Simulation summary

crystal & space group & system & lab value & theory & remark & result \\
\hline
MoIr(10$\bar{1}$0) slab & R$\bar{3}$m & 4.7 Å film & - & revPBE & - & work function 4.3 eV \\
In$_{4}$GaAs$_{2}$Bi$_{3}$(100) slab & I$\bar{4}$m2 & 4.6 Å film & - & DFT-r2SCAN & - & valence band maximum below the vacuum level 4.4 eV \\
sodium bismuth fluoride & R-3m, #166 & (11-20) surface plane, 8.2 Å thin film & - & DFT-PBEsol & doubtful: it includes the strain energy of another functional's geometry & specific surface energy 0.2 J/m2 \\
phi-AgIn$_{2}$ & I4/mcm & - & a = 6.883, c = 5.615 Å (CuAl2 type) & DFT-PBE & - & length of lattice vector a 6.938 Å; lattice parameter c 5.814 Å \\
ordered Hf$_{0.2}$Ti$_{0.8}$Se$_{2}$ & P$\bar{3}$m1 & neutral vacant titanium site (site 1 of 2), 45-atom cell, from the pure elements & - & MACE-MPA-0 (machine-learned potential) & doubtful: it includes the strain energy of another functional's geometry & formation enthalpy 5.4 eV \\
Cd2SO & P-4m2 & - & - & optB88-vdW & doubtful: it includes the strain energy of another functional's geometry & ΔH$_{mix}$ relative to CdO (F$\bar{4}$3m) and CdS (F$\bar{4}$3m) 53.42 meV/atom \\
ordered Sn$_{0.5}$Ge$_{0.5}$S$_{0.5}$Se$_{1.5}$ & - & aluminum atom occupying a germanium lattice site in a sheet, 25% Al & - & DFT-r2SCAN & doubtful & work function 6.2 eV \\
clausthalite (PbSe) & - & neutral vacant selenium site, 32-atom cell, Pb-rich & - & PET-OMat-S (machine-learned potential) & - & formation enthalpy 1.1 eV \\
Ti2S3Se & Cm & sheet, 1 layer & - & PBE+D3(BJ) & - & valence band maximum below the vacuum level 6.3 eV \\
CrCl3 & P3212 & sheet, 1 layer & - & rev-vdW-DF2 & - & valence band maximum below the vacuum level 6.8 eV \\
WP & P$\bar{6}$m2 & neutral interstitial carbon atom, 36-atom cell, W-rich & - & DFT-PBE & - & formation enthalpy 3.7 eV \\
MoAlGe & P3$_{2}$12 & gallium atom occupying a germanium lattice site, 1 in 9 & - & DFT-PBEsol & - & DOS within ~0.4 eV of E$_{F}$ 0.468 states/eV per atom \\
LiLa$_{4}$CuO$_{8}$ & Cmmm & neutral vacant oxygen site (next to 1 Cu and 1 Li), 28-atom cell & - & HSEsol & - & computed HOMO-LUMO energy gap ΔE$_{HL}$ 1.053 eV \\
β-SbO$_{2}$(001) slab & C2/c & 6.5 Å film & - & DFT-PBEsol & doubtful: the cells may differ in a second way, such as a distortion that only some of them made, so their differences needn't come from the stated change & average nearest-neighbor distance 2.015 Å; shortest interatomic distance 1.972 Å \\
TiGeSi(010) slab & Fdd2 & 6.5 Å film & - & RPBE & - & computed energy band gap 0.0 eV \\
Si$_{2}$CGe(11$\bar{2}$0) slab & P3m1 & 3.4 Å film & - & DFT-PBE & - & computed energy band gap 0.6 eV \\
rock-salt NbC & Fm-3m & (001) surface, 4.5 Å film & - & DFT-PBE & - & average nearest-neighbor distance 2.135 Å; separation of the film's two opposite outermost atomic planes 2.242 Å; shortest interatomic distance 2.135 Å \\
Ti3W3Al2C4 & P-3m1 & Fe substituting for Al, 25% Fe & - & DFT-PBE & - & length of lattice vector a 3.023 Å; lattice parameter c 18.56 Å; doped-site bond distance d$_{avg}$, averaged over the 12 nearest neighbours 2.834 Å; volume change per atom -1.229 % \\
full-Heusler LiPd$_{2}$Ge & - & - & - & rSCAN & - & DOS within ~0.4 eV of E$_{F}$ 0.440 states/eV per atom \\
WMoN(110) slab & Imma & 6.0 Å film & - & DFT-r2SCAN & - & DOS within ~0.2 eV of E$_{F}$ 0.818 states/eV per atom \\
ScTaO$_{4}$ & Cmc2$_{1}$ & - & - & DFT-PBE & doubtful: it includes the strain energy of another functional's geometry & enthalpy of formation -3.1 eV/atom \\
rock-salt NaI(110) slab & - & 11.3 Å film & - & vdW-DF-cx & - & specific surface energy 0.3 J/m2 \\
CuMnSb & I-4m2 & Cd substituting for Sb, 1 in 8 & - & DFT (LDA) & - & DOS within ~0.4 eV of E$_{F}$ 0.375 states/eV per atom; spin polarization P close to the Fermi level -6.73 %; cell spin magnetic moment 0.132 μB; maximum atom-resolved spin moment 4.199 μB \\
ordered Ga$_{0.5}$Al$_{0.5}$Sb & Cm & - & - & DFT-PBEsol & doubtful: the cells may differ in a second way, such as a distortion that only some of them made, so their differences needn't come from the stated change & DOS within ~0.4 eV of E$_{F}$ 0.374 states/eV per atom \\
Mg$_{3}$Cu$_{5}$ & C222 & neutral vacant magnesium site (next to 10 Cu and 2 Mg), 32-atom cell, Mg-rich & - & DFT-PBEsol & - & formation enthalpy 1.3 eV \\
MnFePdSi & F$\bar{4}$3m & - & - & DFT-PBEsol & - & length of lattice vector a 5.809 Å; mass density 8.309 g/cm3; average nearest-neighbor distance 2.516 Å; shortest interatomic distance 2.516 Å \\
ordered Hf$_{0.5}$Zr$_{0.5}$Si & Pmc2$_{1}$ & - & - & SevenNet-0 (machine-learned potential) & without LO-TO splitting & top zone-centre optical mode 348 cm⁻¹ \\
InGaO$_{3}$ & R$\bar{3}$ & - & - & DFT-PBEsol & - & enthalpy of formation -1.8 eV/atom \\
zinc-blende CdTe & - & iodine atom occupying a tellurium lattice site, 1 in 16 & - & DFT-PBEsol & - & computed HOMO-LUMO energy gap ΔE$_{HL}$ 0.000 eV \\
MnFe & - & thin (101)-oriented layer, about 8 Å thick ({111} on the underlying cubic axes), with Pt for the outermost Mn & - & DFT-PBEsol & doubtful & spin polarization P close to the Fermi level -5.71 %; maximum atom-resolved spin moment 1.642 μB \\
WMoSe4 & Cm & - & Mo0.5W0.5Se2 (monolayer, P63/mmc): optical gap = 1.65 eV (monolayer, 12 K, photoluminescence) & PBE+D3(BJ) & - & computed energy band gap 0.8 eV \\
NiSi$_{2}$(0001) slab & P$\bar{3}$m1 & 5.3 Å film & NiSi2 (Fm-3m): work function = 5.03 eV & DFT-PBE & - & work function 5.2 eV \\